First-principles data

PBEsol run on SnGeSeTe (space group R3m), +2% biaxial strain parallel to (10-10), zero out-of-plane strain finished: calculated band gap = 0.20 eV
PBEsol run on Zn3NiGd2 (space group Pmm2), +0.75% strain applied along the [010] axis finished: unit-cell parameter a = 3.460 Å, b = 4.375 Å, unit cell dimension c = 7.491 Å, theoretical density = 8.337 g/cc, mean nearest-neighbour distance = 2.636 Å, distance from nickel to the closest atom in its first coordination shell = 2.495 Å
r2SCAN run on BaFe4O7 (space group P63/m) (remark: not the ground state) finished: V/N = 13.5 Å^3/atom; vs experiment: volume = 13.27 Å³/atom (diffraction)
vdW-DF run on FeSeSN3Cl2 (space group P-1) finished: maximum local spin moment = 2.663 μ_B
PET-OMat-S (machine-learned potential) run on ZrTiMoO6 (space group Cm) finished: V/N = 11.0 Å^3/atom
r2SCAN run on TlIBr6 (space group R-3m) finished: me* = 0.44 m0
revTPSS run on Zr2Cu3AgGe4 (space group C222), on the lattice of Zr2Cu3AgSi4 finished: calculated band gap = 0.00 eV
PBEsol run on BaIrGeO6 (space group P312), +2% biaxial strain in the (0001) plane, other dimensions held finished: magnetic moment = 0.21 μ_B/atom
HSE06 run on Pt3Ta (space group I4/mmm) finished: calculated band gap = 0.00 eV
PBEsol run on Li2SrGeSe4 (space group I-42m), at 0.5 GPa finished: onset energy of strong light absorption (abs. coeff. 10/μm) = 2.729 eV, reflectance at 589 nm = 25.12 %, optical constant n at 589 nm = 3.010, k at 589 nm = 0.025, optical constant n at 193 nm = 1.995, k at 193 nm = 2.054
SevenNet-l3i5 (machine-learned potential) run on MoRb2Br5I (space group I4mm) finished: enthalpy of formation = -1.18 eV per atom
GW (G0W0 from r2SCAN) run on ZnMgC2N4 (space group R-3m) finished: calculated minimum direct band gap = 5.197 eV
LAK run on Ti2HfSiC4 (space group P3m1) finished: enthalpy of formation = -0.29 eV per atom
MACE-MPA-0 (machine-learned potential) run on As2S3 (space group R-3c) finished: C11 = 16.27 GPa, C12 = 22.40 GPa, C13 = 2.70 GPa, C33 = 29.65 GPa, C44 = -4.69 GPa
r2SCAN run on Cu2PtPdO4 (space group P2/m), uniaxial ε_[001] = -3%, ε⊥ = 0 finished: near-Fermi-level density of states (DOS, window half-width ≈ 0.2 eV) = 0.689 states/eV per atom, uniaxial normal stress (compression negative) = -16.29 GPa
LC-ωPBE run on MgGdAsO (space group P4/nmm) finished: calculated band gap = 5.98 eV
LDA+U run on CrFCl2 (space group Immm) finished: maximum local spin moment = 2.505 μ_B
LDA run on ZnSnSe (space group R3m) (remark: doubtful: it includes the strain energy of another functional's geometry) finished: enthalpy of formation = 0.32 eV per atom
MACE-MPA-0 (machine-learned potential) run on Ti4Mn3Rh (space group P4/mmm) finished: bulk modulus = 172 GPa
r2SCAN+rVV10 run on W3NbSe5Te3 (space group P3m1), +1.5% strain applied along the [0001] axis finished: V/N = 23.1 Å^3/atom
LAK run on RbSiTe2 (space group I4/mcm) finished: near-Fermi-level density of states (DOS, window half-width ≈ 0.2 eV) = 0.289 states/eV per atom
PBEsol run on AlNb2C (space group P63/mmc), cell parameters taken from Zr2AlC finished: bulk modulus = 71 GPa; vs experiment: unstrained AlNb2C (P63/mmc): bulk modulus = 165 GPa (polycrystal, ultrasonic speeds of sound)
EV93 run on HgZn2Se3 (space group P1) finished: me* = 0.15 m0
PBEsol run on NiBa2As2 (space group I4/mmm) finished: magnetic moment = 0.17 μ_B/atom
PBEsol run on In3Rh (space group P42/mnm) finished: enthalpy of formation = -0.33 eV per atom
rVV10 run on NbSnS2Se2 (space group P-3m1) finished: minimum optical phonon frequency ω_min at the Γ point (imaginary modes negative) = 30.24 cm^-1
r2SCAN run on Cu8Ag (space group P-31m), uniaxial ε_[1-100] = +1%, ε⊥ = 0 (remark: doubtful: the k-mesh, or the interpolation on it, may be too coarse) finished: near-Fermi-level density of states (DOS, window half-width ≈ 0.2 eV) = 0.253 states/eV per atom
PET-OMAD-S (machine-learned potential) run on Ti3Sb4 (space group I4/mmm) finished: V/N = 20.2 Å^3/atom
r2SCAN run on Sn2MgSb2 (space group R-3m) finished: C33 = 62.13 GPa, C44 = 24.05 GPa, ν_VRH = 0.261, longitudinal sound speed in the polycrystalline material = 3.637 km s⁻¹, polycrystalline transverse sound velocity = 2.067 km s⁻¹, θD^el = 224.1 K
r2SCAN run on Ga4NAs3 (space group Cm), +1.5% [010]/[100] shear strain finished: near-Fermi-level density of states (DOS, window half-width ≈ 0.2 eV) = 0.029 states/eV per atom, strain energy per atom = 0.584 meV per atom, shear stress = 0.640 GPa
PBEsol run on Be4Pb3S3Te4 (space group R3m) finished: near-Fermi-level density of states (DOS, window half-width ≈ 0.4 eV) = 0.235 states/eV per atom
r2SCAN run on CuMnY2Si4 (space group Amm2), cell parameters taken from La2MnCuSi4 finished: near-Fermi-level density of states (DOS, window half-width ≈ 0.2 eV) = 0.395 states/eV per atom, spin polarization near EF = -29.06 %, maximum local spin moment = 2.436 μ_B